We ran r²SCAN+rVV10 on CaPd4O8 [R-3m] (+3% biaxial strain in the (0001) plane, other dimensions held) (remark: doubtful: the average over energy may be far from the value at the Fermi level itself, and can even change the other way) and found that its electronic density of states near the Fermi level (within about 0.4 eV) is 0.689 states/eV per atom. When NbW3Se5Te3 [P3m1] (-3% uniaxial strain along [0001]) is calculated with HSE, the electronic density of states near the Fermi level (within about 0.4 eV) is 0.190 states/eV per atom. We ran r²SCAN on In2AlSe4 [I-4] and found that its electronic density of states near the Fermi level (within about 0.4 eV) is 0.263 states/eV per atom and its ΔE relative to the I4̄2m configuration is 10.83 meV atom⁻¹. We ran rev-vdW-DF2 on Nb3VSe10 [Pm] and found that its electronic density of states near the Fermi level (within about 0.4 eV) is 0.271 states/eV per atom. We ran r²SCAN+SOC on Ta₁₂RhAuSb₂ [No. 25] ((001) plane strained biaxially by +0.8%) and found that its electronic density of states near the Fermi level (within about 0.4 eV) is 0.747 states/eV per atom, its energy relative to the unstrained structure is 3.171 meV atom⁻¹ and its average in-plane normal stress (+ tensile, − compressive) is 3.484 GPa. When LiMgRh₈Zn₂Ga₄ [No. 139] is calculated with LDA, the electronic density of states near the Fermi level (within about 0.4 eV) is 0.431 states/eV per atom. When Ca₄Cu₈GaGeAs₆ [No. 121] is calculated with r²SCAN (remark: doubtful), the electronic density of states near the Fermi level (within about 0.4 eV) is 0.295 states/eV per atom. We ran GAM on Sn₆Ge₇C₃ [No. 6] and found that its electronic density of states near the Fermi level (within about 0.4 eV) is 0.249 states/eV per atom. We ran WC on low-temperature orthorhombic La₂CuO₄ and found that its electronic density of states near the Fermi level (within about 0.4 eV) is 0.163 states/eV per atom. We ran HISS+SOC on InBiSe2 [Pm] and found that its electronic density of states near the Fermi level (within about 0.4 eV) is 0.212 states/eV per atom. We ran WC on Ag₂SnBiTe₄ [No. 10] and found that its electronic density of states near the Fermi level (within about 0.4 eV) is 0.320 states/eV per atom. When UIr [No. 14] (uniaxial strain ∥ [010]: +4.5%) is calculated with PBEsol+SOC (remark: doubtful), the electronic density of states near the Fermi level (within about 0.4 eV) is 2.415 states/eV per atom, the max. atomic spin moment ms is 0.940 Bohr magnetons and the maximum absolute m_orb over all atomic sites is 0.982 Bohr magnetons. In experiments on unstrained UIr (P21/c), the ordered moment is 0.6 μB (for U).